With CHGNet 0.3.0 (machine-learned potential), we obtain for V2CN in P-3m1 (+2% axial strain in the [0001] direction) an average volume per atom of 9 Å³ per atom.
Calculations on Na2Li2TeSe3 in P3m1 with r2SCAN yield an average volume per atom of 24 Å³ per atom.
Experimentally, NaNbO2 (P63/mmc) has a volume of 11.01 Å³/atom (diffraction). Calculations on NaNbO2 in R-3m with PBE yield an average volume per atom of 11 Å³ per atom.
As measured, ScAlO3 (Pnma) has a volume of 9.30 Å³/atom (diffraction). With PBE, we obtain for ScAlO3 in R3m an average volume per atom of 11 Å³ per atom.
Experimentally, CsI (Pm-3m) at ambient pressure has a volume of 47.62 Å³/atom (diffraction). With SCAN, we obtain for CsCl-type CsI in Pm-3m (at 2 GPa) an average volume per atom of 43 Å³ per atom.
Calculations on Ta2H in C2/m with PET-OMAD-S (machine-learned potential) yield an average volume per atom of 12 Å³ per atom.
Calculations on Y2GeTiO6 in R32 with PW91 yield an average volume per atom of 15 Å³ per atom.
As measured, unstrained MgFe2O4 (P4122) has a volume of 9.98 Å³/atom (diffraction). Calculations on magnesium ferrite in I4_1/amd (-1.6% axial strain in the [100] direction) with PET-OMat-S (machine-learned potential) yield an average volume per atom of 11 Å³ per atom.
With PBEsol, we obtain for ThAu in Cmcm (+1% biaxial strain in the (001) plane) an average volume per atom of 25 Å³ per atom.
Calculations on Ca3FeN3 in P6_3/m (biaxially strained by +0.5% in the (0001) plane) with SevenNet-0 (machine-learned potential) yield an average volume per atom of 16 Å³ per atom.
With MACE-MPA-0 (machine-learned potential), we obtain for AlInO3 in R3c an average volume per atom of 11 Å³ per atom.
Measurements on Ge (Fd-3m) find a volume of 22.64 Å³/atom (298 K, diffraction). Calculations on 4H-germanium with PBE yield an average volume per atom of 24 Å³ per atom.
With PET-MAD-S 1.6 (machine-learned potential), we obtain for Ta3WC4 in C2/c (-0.8% axial strain in the [100] direction) an average volume per atom of 11 Å³ per atom.
With PET-OMAD-S (machine-learned potential), we obtain for CoAuInBi in Pmn2_1 an average volume per atom of 20 Å³ per atom.
With PBE, we obtain for Pb2HfZrO6 in P4/mmm (pressure: 4 GPa) an average volume per atom of 14 Å³ per atom.
Calculations on NiCu8Sb3 in I-4m2 with PET-MAD-S 1.6 (machine-learned potential) yield an average volume per atom of 14 Å³ per atom.
With GFN1-xTB (tight binding), we obtain for In2Ga4As5Sb in P3m1 (-2% axial strain in the [11-20] direction) an average volume per atom of 25 Å³ per atom.
With rev-vdW-DF2, we obtain for PbSnI4 in R-3m (+0.5% biaxial strain in the (0001) plane) an average volume per atom of 42 Å³ per atom.
With PET-OMat-S (machine-learned potential), we obtain for NbMoSi in P-62m an average volume per atom of 16 Å³ per atom.
Calculations on ordered Mg0.75Zn0.25O in R-3m (biaxially strained by -1.5% in the (10-10) plane) with optB88-vdW yield an average volume per atom of 10 Å³ per atom.
In experiments on SiO2 (P3221), the volume is 12.56 Å³/atom (298 K, diffraction). With r2SCAN, we obtain for β-cristobalite SiO2 in I-42d an average volume per atom of 15 Å³ per atom.
Calculations on Ba2MgMoO6 in Fm-3m with MACE-MPA-0 (machine-learned potential) yield an average volume per atom of 14 Å³ per atom.
As measured, TiC (Fm-3m) has a volume of 10.13 Å³/atom (diffraction). Calculations on titanium(IV) carbide in P6_3mc with r2SCAN yield an average volume per atom of 11 Å³ per atom.
Calculations on BaSc2ZrO6 in I-42m with PBEsol yield an average volume per atom of 13 Å³ per atom.